{"formula": "tetragonal YOF", "sg": "P4/nmm", "case": "(100) surface, 3.8 Å film", "observed": "bulk YOF (R-3m): band gap = 7.2 eV (powder)", "xc": "HSE06@PBE", "calculated band gap [eV]": 5.63}
{"formula": "Al₅PAs₄", "sg": "Imm2", "xc": "PET-OMat-S (machine-learned potential)", "elastic Debye temperature [K]": 405.5}
{"formula": "Ni₃Te₂", "sg": "P2₁/m", "xc": "LDA", "remark": "doubtful: it includes the strain energy of another functional's geometry", "formation energy [eV/atom]": -0.11}
{"formula": "Zr2InC MAX phase", "sg": "P63/mmc", "case": "neutral B interstitial, 32-atom cell, from the pure elements", "xc": "r2SCAN", "formation energy [eV]": 1.68}
{"formula": "Bi₃SbTe₆", "sg": "Cm", "xc": "r2SCAN+D4", "mean electron effective mass [m_e]": 0.12}
{"formula": "Cd₂SiO₄(010) slab", "sg": "Pbam", "case": "9.7-Å-thick slab", "xc": "PBE", "ionization energy [eV]": 5.23}
{"formula": "RuO2", "sg": "P42/mnm", "observed": "a = 4.51, c = 3.11 Å (tetragonal)", "xc": "PBEsol", "lattice constant a [Å]": 4.466, "lattice constant c [Å]": 3.094}
{"formula": "H4MnO2Cl2", "sg": "C2/m", "case": "Br substituting for Cl, 1 in 8", "xc": "PBEsol", "remark": "not the ground state; doubtful: the cell isn't fully relaxed", "net spin moment of the cell [μB]": 20, "largest spin moment on one atom [μB]": 4.457}
{"formula": "Sc₃In₂Ga₃BAl₃N₁₂", "sg": "P3", "xc": "r2SCAN", "formation energy [eV/atom]": -1.02}
{"formula": "Al₂Sc₃N₅", "sg": "C2/m", "case": "neutral missing nitrogen atom (next to 3 Al and 3 Sc), 30-atom supercell, referenced to the pure elements", "xc": "PET-MAD-S 1.6 (machine-learned potential)", "formation energy [eV]": 4.34}
{"formula": "Cs₂O(112̄0) slab", "sg": "R3̄m", "case": "6.4-Å-thick slab", "observed": "Cs2O (R-3m): electron affinity = 0.6 eV", "xc": "HSE06@PBE", "electron affinity [eV]": 1.45}
{"formula": "CoRh(101̄0) slab", "sg": "R3̄m", "case": "4.6-Å-thick slab", "xc": "r2SCAN", "work function [eV]": 4.68}
{"formula": "NbZrHfGeO₈", "sg": "P222", "xc": "MACE-MPA-0 (machine-learned potential)", "shear modulus (Hill average) [GPa]": 85.63, "Young's modulus (Hill average) [GPa]": 227.1, "highest zone-centre vibration of the computed cell [cm⁻¹]": 682.1, "energy of mixing from HfZrNb2O8 and HfZrGe2O8 in the P422 structure [meV/atom]": -73.47, "Poisson's ratio (Hill average)": 0.326, "longitudinal speed of sound in a polycrystal [km/s]": 6.794}
{"formula": "NbO(110) slab", "sg": "Pm3̄m", "case": "9.9-Å-thick slab", "xc": "PBE", "density of states within about 0.2 eV of the Fermi level [states/eV per atom]": 0.607}
{"formula": "La2LuScO6", "sg": "Pm", "xc": "RPBE", "remark": "doubtful: it includes the strain energy of another functional's geometry", "energy of mixing from LaLuO3 and LaScO3 in the P21/m structure [meV/atom]": 6.367}
{"formula": "wurtzite HgTe(101̄0) slab", "case": "4.0-Å-thick slab", "xc": "PBEsol", "surface energy [J/m2]": 0.15}
{"formula": "WSeTe", "sg": "P6₃mc", "case": "iodine on the tellurium site, 1 of 8 replaced", "xc": "PBE+D3(BJ)", "lattice constant a [Å]": 3.381, "lattice constant c [Å]": 13.24, "change in volume per atom [%]": -0.405}
{"formula": "Nb₃TaP₄", "sg": "C2", "xc": "r2SCAN", "lattice constant a [Å]": 4.715, "lattice constant b [Å]": 11.42, "lattice constant c [Å]": 4.717}
{"formula": "LiBiO3", "sg": "R-3c", "case": "(11-20) surface, 10.8 Å film", "xc": "PBE0@PBE", "electron affinity [eV]": 7.15}
{"formula": "InSc₂YN₄", "sg": "Pmm2", "case": "neutral neon at an interstitial site, (001) biaxial strain ε = +2% (indexed on the ordered crystal's axes), 32 atoms per cell, elemental reference states", "xc": "PET-OMat-S (machine-learned potential)", "formation energy [eV]": 5.14}
{"formula": "GaInO₃", "sg": "R3̄", "case": "neutral copper at an interstitial site, 40-site supercell", "observed": "undoped GaInO3 (β-Ga2O3 type, C2/m): band gap = 3.3 eV (approximate)", "xc": "WC", "calculated widest gap near the Fermi level [eV]": 0.200, "calculated gap between filled and empty levels [eV]": 0.000}
{"formula": "Zn₂MgSe₃", "sg": "P3m1", "case": "neutral antisite zinc on the magnesium sublattice, 24-atom supercell, referenced to the pure elements", "xc": "MACE-MPA-0+D3(BJ) (machine-learned potential)", "formation energy [eV]": 1.08}
{"formula": "Ga₂InAs₃(010) slab", "sg": "Imm2", "case": "18.3-Å-thick slab", "xc": "MS2", "ionization energy [eV]": 5.03}
{"formula": "VScGe₄", "sg": "F222", "xc": "MACE-MPA-0 (machine-learned potential)", "lowest optical phonon at the zone centre (negative if imaginary) [cm⁻¹]": 73.15}
{"formula": "Zn2SSe", "sg": "P3m1", "case": "(11-20) surface, 9.6 Å film", "xc": "LDA", "ionization energy [eV]": 6.02}
{"formula": "CsLiAu2S2", "sg": "C2/m", "xc": "LDA", "remark": "doubtful: it includes the strain energy of another functional's geometry", "energy of mixing from CsLi3S2 and CsAu3S2 in the P-3m1 structure [meV/atom]": -69.81}
{"formula": "Si₂GeSn", "sg": "R3m", "xc": "PBEsol", "lattice constant a [Å]": 4.064, "lattice constant c [Å]": 20.10}
{"formula": "FeBi₂ScO₆", "sg": "R3", "xc": "WC", "remark": "not the ground state", "largest spin moment on one atom [μB]": 3.934}
{"formula": "Cu3Au-type Ni₃Pt(111) slab", "case": "8.4-Å-thick slab", "xc": "LDA", "net magnetic moment [μB/atom]": 0.59}
{"formula": "TiTaW", "sg": "Imma", "case": "neutral Ti vacancy, 36-atom cell, from the pure elements", "xc": "PBEsol", "formation energy [eV]": 2.70}
{"formula": "HfO₂", "case": "film, in (100) orientation,, around 8 Å in thickness", "xc": "HSE06@PBE", "calculated band gap [eV]": 5.88}
{"formula": "Sb₄Se₃Te₃(010) slab", "sg": "C2/m", "case": "6.2-Å-thick slab", "xc": "PBEsol", "surface energy [J/m2]": 0.50}